Simulation summary

formula & space group & system & observed & method & remark & result \\
\hline
Zr2Sn2PtS10 & P-3m1 & at 1 GPa & - & PET-OMat-S+D3(BJ) (machine-learned potential) & - & lowest optical phonon at the zone centre (negative if imaginary) 19.77 cm⁻¹ \\
ZrHf2S2Se4 & P3m1 & - & - & HSE06+D3(BJ) & - & volume 22.9 Å³/atom \\
KInSiGeO6 & C2 & - & - & DFT-PBEsol & - & mean electron effective mass 0.38 m_e \\
BaPbSO6 & P312 & - & - & DFT-r2SCAN & - & lowest optical phonon at the zone centre (negative if imaginary) 69.18 cm⁻¹ \\
Al5As3Sb2 & Imm2 & - & - & HISS+SOC & - & calculated band gap 1.56 eV \\
VPt5 & Cmmm & - & - & PBEsol+DMFT & - & largest lasting moment of a d shell in the paramagnet 0.765 μB; largest instantaneous moment of a d shell 2.001 μB; mass enhancement of the quasiparticles 1.304 \\
HfPt2 & Cmcm & - & - & DFT-r2SCAN & - & density of states within about 0.2 eV of the Fermi level 0.539 states/eV per atom; Drude plasma energy (mean over directions) 4.387 eV; resistivity times mean free path, ρλ (mean over directions) 13.57 10⁻¹⁶ Ω m² \\
V2GeC MAX phase & - & - & - & DFT (LDA) & - & density of states within about 0.2 eV of the Fermi level 0.660 states/eV per atom \\
Ta2Nb7 & C2/m & +1% biaxial strain in the (100) plane & - & DFT-PBEsol & - & volume 17.6 Å³/atom \\
B2 PdIn & - & biaxially strained by +1% in the (111) plane & - & DFT (LDA) & - & density of states within about 0.2 eV of the Fermi level 0.354 states/eV per atom; mean Fermi velocity 9.885 10⁵ m/s; energy relative to the unstrained cell 1.843 meV/atom; mean in-plane stress, positive in tension 2.099 GPa \\
NbPt2 & Immm & - & volume = 15.60 Å³/atom (diffraction) & PET-OMat-S (machine-learned potential) & - & volume 16.2 Å³/atom \\
Cr2Co & Fd-3m & (111)-plane biaxial strain: -1.5%, cell clamped out of plane & - & MEAM (force field) & - & energy relative to the unstrained cell 13.82 meV/atom; mean in-plane stress, positive in tension -11.74 GPa \\
TiW2TaSi4 & Pmm2 & - & - & PET-OMat-S (machine-learned potential) & - & formation energy -0.22 eV/atom \\
AuAg2 & C2/m & - & - & SOGGA & - & volume 16.4 Å³/atom \\
Sr2Ta2O7 & C2/m & - & Sr2Ta2O7 (Cmcm): band gap = 4.6 eV (powder) & DSH & - & calculated band gap 8.03 eV \\
Zr6Ta3Ir2Rh & Cmmm & - & - & DFT (LDA) & doubtful: it includes the strain energy of another functional's geometry & formation energy -0.38 eV/atom \\